Compound & Space group & System & measured & Theory & Result \\
\hline
Sc2InGaO6 & R3 & -3% uniaxial strain along [0001] & - & GGA-PBEsol & a-axis lattice constant 5.304 angstrom; cell length c 13.73 angstrom; ρ 5.516 g/cc; mean nearest-neighbor separation 2.011 angstrom; shortest center-to-vertex distance in the O coordination polyhedron 1.956 angstrom; longest O bond length in the first coordination shell 2.259 angstrom \\
GeSi$_3$ & Cm & - & - & GGA-PBE & a-axis lattice constant 10.89 angstrom; lattice parameter b 3.911 angstrom; cell length c 12.91 angstrom; ρ 2.844 g/cc; mean nearest-neighbor separation 2.378 angstrom; lattice angle β of the conventional cell 90.77 ° \\
TaNbN2 & Pmm2 & - & - & GGA-PBEsol & a-axis lattice constant 2.863 angstrom; lattice parameter b 2.930 angstrom; cell length c 5.072 angstrom; ρ 11.78 g/cc; mean nearest-neighbor separation 2.207 angstrom; shortest center-to-vertex distance in the N coordination polyhedron 2.198 angstrom \\
GeSb$_4$SnTe$_8$ & C2/m & - & - & GGA-PBE & a-axis lattice constant 26.51 angstrom; lattice parameter b 4.309 angstrom; cell length c 7.663 angstrom; ρ 6.481 g/cc; mean nearest-neighbor separation 2.990 angstrom; lattice angle β of the conventional cell 95.84 ° \\
Ge$_3$N$_8$Si$_3$ & Pm & -0.5% uniaxial deformation along [100] & - & GGA-PBE & a-axis lattice constant 7.833 angstrom; lattice parameter b 3.019 angstrom; cell length c 7.902 angstrom; ρ 4.237 g/cc; mean nearest-neighbor separation 1.778 angstrom; shortest center-to-vertex distance in the Si coordination polyhedron 1.743 angstrom \\
Mg3Se2Te & P3m1 & -1.5% biaxial strain in the (0001) plane & - & GGA-PBEsol & a-axis lattice constant 4.266 angstrom; cell length c 21.28 angstrom; ρ 3.550 g/cc; mean nearest-neighbor separation 2.596 angstrom; shortest center-to-vertex distance in the Mg coordination polyhedron 2.569 angstrom; longest Mg bond length in the first coordination shell 2.784 angstrom \\
α-NaH2N & Fddd & +3% uniaxial strain along [001] & NaH2N (Fddd): a = 8.949, b = 10.456, c = 8.061 Å (on the paper's own axes); unstrained NaH2N (orthorhombic, Fddd): density = 1.39 g/cm³ & GGA-PBEsol & a-axis lattice constant 7.782 angstrom; lattice parameter b 8.925 angstrom; cell length c 10.44 angstrom; ρ 1.429 g/cc; mean nearest-neighbor separation 1.381 angstrom; shortest center-to-vertex distance in the N coordination polyhedron 1.035 angstrom \\
Ba$_3$O$_9$Ti$_2$Zr & Cmmm & +1.6% uniaxial deformation along [100] & - & GGA-PBE & a-axis lattice constant 5.881 angstrom; lattice parameter b 17.31 angstrom; cell length c 4.106 angstrom; ρ 5.903 g/cc; mean nearest-neighbor separation 2.181 angstrom; shortest center-to-vertex distance in the O coordination polyhedron 1.989 angstrom \\